Calculated properties

We ran SevenNet-l3i5 (machine-learned potential) on the cadmium magnesium tungsten oxide CdMgW<sub>2</sub>O<sub>8</sub> (No. 3) and found that its G<sub>Hill</sub> is 48.26 GPa, its polycrystalline Young's modulus (Hill) is 128.0 GPa, its Poisson's ratio (Hill) is 0.326, its longitudinal wave velocity of the polycrystalline aggregate is 5.138 km s⁻¹, its S-wave velocity of the polycrystalline material is 2.612 km s⁻¹ and its θ<sub>D</sub>^el is 376.8 K.
When the indium gallium aluminum phosphide InGaAlP<sub>3</sub> (No. 8) is calculated with PET-MAD-S 1.6 (machine-learned potential), the G<sub>Hill</sub> is 41.08 GPa and the polycrystalline Young's modulus (Hill) is 104.0 GPa.
We ran PET-OMat-S (machine-learned potential) on TaVSi4 (C222) and found that its G<sub>Hill</sub> is 129.3 GPa, its polycrystalline Young's modulus (Hill) is 312.4 GPa, its energy relative to the ordered P2 structure is -1.868 meV/atom, its Poisson's ratio (Hill) is 0.208, its longitudinal wave velocity of the polycrystalline aggregate is 7.130 km s⁻¹ and its S-wave velocity of the polycrystalline material is 4.331 km s⁻¹.
When Al<sub>3</sub>As<sub>3</sub>Ga<sub>2</sub>Sb<sub>2</sub> (No. 8) is calculated with PET-OMat-S (machine-learned potential), the G<sub>Hill</sub> is 34.63 GPa, the polycrystalline Young's modulus (Hill) is 86.23 GPa, the Poisson's ratio (Hill) is 0.245, the estimated Vickers hardness (empirical correlation) is 5.229 GPa, the longitudinal wave velocity of the polycrystalline aggregate is 4.829 km s⁻¹ and the S-wave velocity of the polycrystalline material is 2.806 km s⁻¹.
We ran PET-OMat-S (machine-learned potential) on Ga<sub>6</sub>N<sub>8</sub>SiZn (No. 111) and found that its G<sub>Hill</sub> is 106.1 GPa, its polycrystalline Young's modulus (Hill) is 263.2 GPa, its elastic modulus C<sub>11</sub> is 260.7 GPa, its elastic modulus C<sub>12</sub> is 125.5 GPa, its elastic modulus C<sub>13</sub> is 124.6 GPa and its elastic modulus C<sub>33</sub> is 252.7 GPa.
When IrPt2PdSi4 (Pm) is calculated with SevenNet-0 (machine-learned potential), the G<sub>Hill</sub> is 20.47 GPa, the polycrystalline Young's modulus (Hill) is 58.56 GPa, the Poisson's ratio (Hill) is 0.430, the longitudinal wave velocity of the polycrystalline aggregate is 3.909 km s⁻¹, the S-wave velocity of the polycrystalline material is 1.366 km s⁻¹ and the θ<sub>D</sub>^el is 186.8 K.
We ran r²SCAN on ordered AlP<sub>0.5</sub>As<sub>0.5</sub> (No. 156) and found that its G<sub>Hill</sub> is 46.83 GPa, its polycrystalline Young's modulus (Hill) is 118.2 GPa, its elastic modulus C<sub>11</sub> is 151.8 GPa, its elastic modulus C<sub>12</sub> is 55.91 GPa and its elastic modulus C<sub>13</sub> is 39.00 GPa.
We ran PET-MAD-S 1.6 (machine-learned potential) on calcium hydride (No. 136) and found that its G<sub>Hill</sub> is 21.55 GPa, its polycrystalline Young's modulus (Hill) is 53.65 GPa, its elastic modulus C<sub>11</sub> is 42.29 GPa, its elastic modulus C<sub>12</sub> is 30.50 GPa, its elastic modulus C<sub>13</sub> is 20.68 GPa and its elastic modulus C<sub>33</sub> is 98.97 GPa.
When the Fe-Co-Pd compound FeCo<sub>2</sub>Pd (No. 187) is calculated with EAM (force field), the G<sub>Hill</sub> is 50.05 GPa, the polycrystalline Young's modulus (Hill) is 136.0 GPa, the elastic modulus C<sub>11</sub> is 231.8 GPa, the elastic modulus C<sub>12</sub> is 150.0 GPa, the elastic modulus C<sub>13</sub> is 103.9 GPa and the elastic modulus C<sub>33</sub> is 260.9 GPa.
We ran SevenNet-0 (machine-learned potential) on CoAl2 (I4/mmm) and found that its G<sub>Hill</sub> is 42.85 GPa, its polycrystalline Young's modulus (Hill) is 113.3 GPa, its largest normal-mode wavenumber at the simulation cell's Brillouin-zone center is 404.8 cm^-1, its Poisson's ratio (Hill) is 0.323, its longitudinal wave velocity of the polycrystalline aggregate is 6.216 km s⁻¹ and its S-wave velocity of the polycrystalline material is 3.180 km s⁻¹.
We ran SevenNet-l3i5 (machine-learned potential) on KSn2AsBr2 (P-6m2) and found that its G<sub>Hill</sub> is 2.84 GPa, its polycrystalline Young's modulus (Hill) is 8.20 GPa, its elastic modulus C<sub>11</sub> is 32.11 GPa, its elastic modulus C<sub>12</sub> is 19.11 GPa, its elastic modulus C<sub>13</sub> is 17.06 GPa and its elastic modulus C<sub>33</sub> is 41.84 GPa.
When the barium strontium zirconium oxide BaSrZr<sub>2</sub>O<sub>6</sub> (No. 25) is calculated with PBE, the G<sub>Hill</sub> is 79.97 GPa, the polycrystalline Young's modulus (Hill) is 201.9 GPa, the Poisson's ratio (Hill) is 0.262, the longitudinal wave velocity of the polycrystalline aggregate is 6.650 km s⁻¹ and the S-wave velocity of the polycrystalline material is 3.775 km s⁻¹.
We ran MACE-MPA-0+D3(BJ) (machine-learned potential) on the yttrium scandium indium nitride YSc<sub>3</sub>InN<sub>5</sub> (No. 160) and found that its G<sub>Hill</sub> is 125.2 GPa, its polycrystalline Young's modulus (Hill) is 307.0 GPa, its elastic modulus C<sub>11</sub> is 379.1 GPa, its elastic modulus C<sub>12</sub> is 108.6 GPa, its elastic modulus C<sub>13</sub> is 95.81 GPa and its elastic modulus C<sub>33</sub> is 330.1 GPa.
In the lab, InSb (F-43m) shows a shear modulus of 23 GPa (isotropic average). In the lab, InSb (zincblende, F-43m) shows a Young's modulus of 61.9 GPa (isotropic polycrystal average). When wurtzite InSb (P63mc) is calculated with LDA (remark: doubtful), the G<sub>Hill</sub> is 20.88 GPa, the polycrystalline Young's modulus (Hill) is 54.49 GPa, the elastic modulus C<sub>11</sub> is 75.83 GPa, the elastic modulus C<sub>12</sub> is 37.18 GPa, the elastic modulus C<sub>13</sub> is 24.83 GPa and the elastic modulus C<sub>33</sub> is 92.79 GPa.
We ran SevenNet-0 (machine-learned potential) on the Mn-Co-Ni compound MnCoNi<sub>2</sub> (No. 47) and found that its G<sub>Hill</sub> is 46.17 GPa and its polycrystalline Young's modulus (Hill) is 124.0 GPa.
When indium monotelluride (No. 194) is calculated with PET-OMat-S+D3(BJ) (machine-learned potential), the G<sub>Hill</sub> is 12.74 GPa, the polycrystalline Young's modulus (Hill) is 32.59 GPa, the elastic modulus C<sub>11</sub> is 48.83 GPa, the elastic modulus C<sub>12</sub> is 18.46 GPa, the elastic modulus C<sub>13</sub> is 12.07 GPa and the elastic modulus C<sub>33</sub> is 40.59 GPa.
When barium hafnium sulfide (No. 221) is calculated with MACE-MPA-0 (machine-learned potential), the G<sub>Hill</sub> is 37.27 GPa, the polycrystalline Young's modulus (Hill) is 94.82 GPa, the E − E(P4mm) is 0.00 meV/atom, the Poisson's ratio (Hill) is 0.272, the longitudinal wave velocity of the polycrystalline aggregate is 4.657 km s⁻¹ and the S-wave velocity of the polycrystalline material is 2.605 km s⁻¹.
We ran PET-OMat-S (machine-learned potential) on the Rh-Cu compound Rh<sub>3</sub>Cu (No. 47) and found that its G<sub>Hill</sub> is 98.81 GPa, its polycrystalline Young's modulus (Hill) is 257.3 GPa, its Poisson's ratio (Hill) is 0.302, its longitudinal wave velocity of the polycrystalline aggregate is 5.530 km s⁻¹, its S-wave velocity of the polycrystalline material is 2.946 km s⁻¹ and its θ<sub>D</sub>^el is 410.8 K.
We ran MEAM (force field) on the Mn-Fe-Co compound MnFeCo<sub>2</sub> (No. 10) and found that its G<sub>Hill</sub> is 58.35 GPa, its polycrystalline Young's modulus (Hill) is 158.9 GPa, its Poisson's ratio (Hill) is 0.362, its longitudinal wave velocity of the polycrystalline aggregate is 5.689 km s⁻¹, its S-wave velocity of the polycrystalline material is 2.646 km s⁻¹ and its θ<sub>D</sub>^el is 394.3 K.
We ran MACE-MPA-0 (machine-learned potential) on the potassium bismuth hafnium oxide KBiHf<sub>2</sub>O<sub>6</sub> (No. 123) and found that its G<sub>Hill</sub> is 64.73 GPa, its polycrystalline Young's modulus (Hill) is 172.0 GPa, its elastic modulus C<sub>11</sub> is 289.3 GPa, its elastic modulus C<sub>12</sub> is 88.77 GPa, its elastic modulus C<sub>13</sub> is 103.0 GPa and its elastic modulus C<sub>33</sub> is 341.0 GPa.
Experimentally, SnTe (Fm-3m) has a shear modulus of 20.8 GPa (isotropic average of measured elastic constants), a Young's modulus of 51.2 GPa (ultrasonic pulse echo), a C11 of 109.3 GPa (298 K), a C12 of 2.1 GPa (298 K), a C44 of 9.7 GPa (single crystal) and a Poisson's ratio of 0.3 (ultrasonic pulse echo). When rock-salt tin telluride (No. 225) is calculated with TPSS, the G<sub>Hill</sub> is 27.73 GPa, the polycrystalline Young's modulus (Hill) is 68.26 GPa, the elastic modulus C<sub>11</sub> is 122.9 GPa, the elastic modulus C<sub>12</sub> is 1.91 GPa, the elastic modulus C<sub>44</sub> is 15.44 GPa and the Poisson's ratio (Hill) is 0.231.
In the lab, BP (F-43m) shows a shear modulus of 157 GPa (polycrystal, derived from nanoindentation modulus and X-ray bulk modulus), a Young's modulus of 324 GPa, a C11 of 315 GPa (zincblende), a C12 of 100 GPa (zincblende, 298 K, Brillouin scattering) and a C44 of 160 GPa (293 K). When zinc-blende BP (F-43m) is calculated with PBEsol+D3, the G<sub>Hill</sub> is 159.4 GPa, the polycrystalline Young's modulus (Hill) is 360.4 GPa, the elastic modulus C<sub>11</sub> is 333.7 GPa, the elastic modulus C<sub>12</sub> is 77.12 GPa and the elastic modulus C<sub>44</sub> is 184.2 GPa.
When BiSbSeTe<sub>2</sub> (No. 160) is calculated with PBE+D3(BJ), the G<sub>Hill</sub> is 24.56 GPa, the polycrystalline Young's modulus (Hill) is 60.90 GPa, the elastic modulus C<sub>11</sub> is 82.84 GPa, the elastic modulus C<sub>12</sub> is 20.02 GPa, the elastic modulus C<sub>13</sub> is 26.37 GPa and the elastic modulus C<sub>33</sub> is 48.27 GPa.
When the indium gallium selenide InGaSe<sub>3</sub> (No. 155) (cell parameters taken from InGaS<sub>3</sub>) is calculated with PBEsol, the G<sub>Hill</sub> is 20.00 GPa, the polycrystalline Young's modulus (Hill) is 57.18 GPa, the elastic modulus C<sub>11</sub> is 179.9 GPa, the elastic modulus C<sub>12</sub> is 136.2 GPa, the elastic modulus C<sub>13</sub> is 109.4 GPa and the elastic modulus C<sub>33</sub> is 160.7 GPa.